H4MnSOCl2 (C2, monoclinic) | LDA+U | net moment: 0.56 μB/atom
FeRhPd (P4/nmm, tetragonal), (110) facet, 7.6 Å thick film | DFT (LDA) | net moment: 1.11 μB/atom
UHg2 (P6/mmm), (10-10) surface, 13.2 Å film | DFT-PBEsol | net moment: 1.16 μB/atom
La2FeCoSn2N2 (P-4m2, tetragonal) | SOGGA | net moment: 0.37 μB/atom
Fe2Rh3Cu (P-3m1), (10-10) surface, 7.2 Å film | DFT-HSE06 (remark: doubtful: the cells may differ in a second way, such as a distortion that only some of them made, so their differences needn't come from the stated change) | net moment: 1.63 μB/atom
EuRh2Ge2 (I4/mmm, tetragonal) | DFT-r2SCAN | net moment: 1.39 μB/atom
RhPt, (10-11) film, about 9 Å thick ({533} on the underlying cubic axes), with Ni for the outermost Pt | DFT-HSE06 | net moment: 1.07 μB/atom
MoRuIr6Co4 (P-1, triclinic) | DFT-r2SCAN | net moment: 0.64 μB/atom
double perovskite Y2CoMnO6, (010) facet, 8.3 Å thick film | DFT-HSE06 | net moment: 0.60 μB/atom
Na4NpO5 (I4/m, tetragonal) | PBEsol+SOC | net moment: 0.08 μB/atom
CoCu7Al2 (Pm, monoclinic) | DFT-PBEsol | net moment: 0.08 μB/atom
Ca2FeMoO6 (P21/c) | DFT-r2SCAN | net moment: 0.40 μB/atom; vs measured: net moment 0.36 μB/atom (give or take 0.1, with Fe on 4% of the Mo sites, at 5 K, by SQUID magnetometry, on a polycrystal)
Cr2Co3Ni3 (Fmmm, orthorhombic) | DFT-PBEsol (remark: doubtful) | net moment: 0.16 μB/atom
Rh4Co (C2/m) | OFR2 | net moment: 0.39 μB/atom
VFe4Pt5 (P4/mmm, tetragonal) | DFT-r2SCAN (remark: doubtful) | net moment: 1.38 μB/atom
Nb5WMn4 (P4/mmm, tetragonal), (110) facet, 6.5 Å thick film | DFT-HSE06 | net moment: 0.75 μB/atom
U2N3 (P-3m1), (0001) surface, 11.3 Å film | rVV10 | net moment: 0.60 μB/atom
Fe3Ni4Pd (Cmmm, orthorhombic) | LAK | net moment: 1.52 μB/atom
NbWCo4 (F-43m, cubic) | DFT-HSE06 | net moment: 1.35 μB/atom
TiMnRhCo (F-43m, cubic), (110) facet, 6.3 Å thick film | DFT-PBEsol | net moment: 1.03 μB/atom
Mn3P (Cmcm, orthorhombic) | DFT-PBEsol (remark: not the ground state) | net moment: 0.34 μB/atom
CsVI3 (P63/mmc, hexagonal), (10-10) facet, 6.9 Å thick film | HSE12 (remark: not the ground state) | net moment: 0.60 μB/atom
FePd2Cu (I4/mmm, tetragonal), (100) facet, 3.9 Å thick film | DFT-PBEsol | net moment: 0.97 μB/atom
TiFe2Al5 (I4/mmm, tetragonal) | DFT-r2SCAN | net moment: 0.55 μB/atom